First-principles data

According to AM05, Rb2Cu2HfS4 (space group C222) (remark: without LO-TO splitting) has a highest zone-center phonon of 388 cm-1.
According to DFT-PBEsol, As2 Ca3 Mg1 N6 (space group P1, #1) (remark: doubtful) has a hole mass (harmonic mean over directions) of 3.233 m_e.
At the DFT-r2SCAN level, Al2 Au1 Ni1 (space group P3m1, #156) shows a density of 8.718 g/cm³, a mean distance to the nearest neighbour of 2.542 Å, a lattice constant a of 2.869 Å, a lattice constant c of 8.274 Å and a mean distance from the Au site to its 12 nearest neighbours of 2.791 Å.
At the DFT-r2SCAN level, Pb3FeNb2O9 (space group P-3m1) shows a density of states within about 0.4 eV of the Fermi level of 0.172 states/eV per atom, a spin polarisation near the Fermi level of -85.60 % and a largest spin moment on one atom of 3.770 μB.
At the mBEEF level, BaAgO2 (space group Cmcm) (on the lattice of BaRhO2) shows a density of states within about 0.2 eV of the Fermi level of 0.577 states/eV per atom.
At the DFT-r2SCAN level, Al1 As1 Ga1 N1 (space group Pmn2_1, #31) shows a volume of 15.6 Å³/atom.
According to DFT-HSE06, Li2 Na2 P2 Sr1 (space group R-3m, #166) has a formation energy of -0.76 eV/atom.
According to DFT-HSE06, Cu3 V1 (space group I4/mmm, #139) (in the VNi3 lattice) has a magnetic moment of 0.61 μB/atom.
According to DFT-PBEsol, Nb2 Se5 (space group C2/m, #12) has a formation energy of -0.38 eV/atom.
According to SG4, C1 Hf2 In1 Zr1 (space group P4/mmm, #123) (in the Hf2TiInC lattice) has a lowest optical phonon at the zone centre (negative if imaginary) of 133.9 cm⁻¹.
At the r2SCAN+rVV10 level, Bi2 Ge1 O5 (space group Cmc2_1, #36) shows a volume of 14.3 Å³/atom. Measurements on it find a volume of 14.46 Å³/atom (diffraction).
At the PET-OMat-S (machine-learned potential) level, Li1 Na2 Nb1 S4 (space group P-42m, #111) shows a volume of 36.4 Å³/atom.
According to HSE06+D3(BJ), InGa5Te3Se3 (space group Cm) has a theoretical smallest direct gap of 1.608 eV, a hole mass (harmonic mean over directions) of 0.376 m_e, a shear modulus (Hill average) of 19.36 GPa, a Young's modulus (Hill average) of 47.98 GPa and a Poisson's ratio (Hill average) of 0.239.
According to PET-MAD-S 1.6+D3(BJ) (machine-learned potential), BaRa3F8 (space group Pm-3m) has a volume of 21.6 Å³/atom.
At the PET-OMAD-S (machine-learned potential) level, Hf1 N4 Ta1 Ti2 (space group I4/mmm, #139) shows a lowest optical phonon at the zone centre (negative if imaginary) of 62.80 cm⁻¹.
At the mTASK level, Al1 Ru2 Si1 (space group Fm-3m, #225) (uniaxial [110] strain of +1%) shows a density of states within about 0.2 eV of the Fermi level of 0.362 states/eV per atom and a mean Fermi velocity of 7.211 10⁵ m/s.